Simulation summary

When ScPb2NbO6 (alloy, Pm-3m) is measured, the band gap is 3.2 eV (optical absorption edge). B3LYP predicts that ScPb2NbO6 (space group Pmm2, no. 25) has a theoretical band gap of 3.88 eV.

WC gives a two-dimensional structure of Pt2Se3S a theoretical band gap of 1.46 eV.

GLLB-SC predicts that CaCu2O2 (space group I41/amd, no. 141) (+1.6% uniaxial strain along [110]) has a theoretical band gap of 3.16 eV.

RPBE gives a two-dimensional structure of Pd2SeTe (on the lattice of Ni2SeTe) a theoretical band gap of 0.00 eV.

HSE03 gives cobalt fluoride (space group P42/mnm, no. 136) (-0.8% biaxial strain in the (001) plane) a theoretical band gap of 4.48 eV.

Experiment gives unstrained ZnGeN2 (Pna21) a band gap of 3.2 eV (powder, diffuse reflectance at room temperature). HSE06@PBE predicts that β-NaFeO2-type zinc germanium nitride (+1% biaxial strain in the (001) plane) has a theoretical band gap of 2.93 eV.

hybrid DFT (HSE06) predicts that WTi3Se4Te4 (space group P3m1) (on the lattice of WMo3Se4Te4) has a theoretical band gap of 0.00 eV.

hybrid DFT (HSE06) predicts that Ca3Ag3PSb2 (space group P-6, no. 174) (on the lattice of Ca3Ag3PAs2) has a theoretical band gap of 0.18 eV.

DFT-PBEsol gives InCu7O4 (space group P2/m, no. 10) (+2% uniaxial strain along [001]) a theoretical band gap of 0.00 eV.

optB88-vdW gives BiSb3Se2Te4 (space group R3m, no. 160) a theoretical band gap of 0.15 eV.

Experiment gives Nb (Im-3m) at ambient pressure a band gap of 0 eV (a metal, no gap). revTPSS gives Nb (space group Im-3m) (at 12 GPa) a theoretical band gap of 0.00 eV.

r2SCAN+rVV10 gives Sc2InGaO6 (space group R3, no. 146) (+1.5% biaxial strain in the (0001) plane, other dimensions held) a theoretical band gap of 3.62 eV.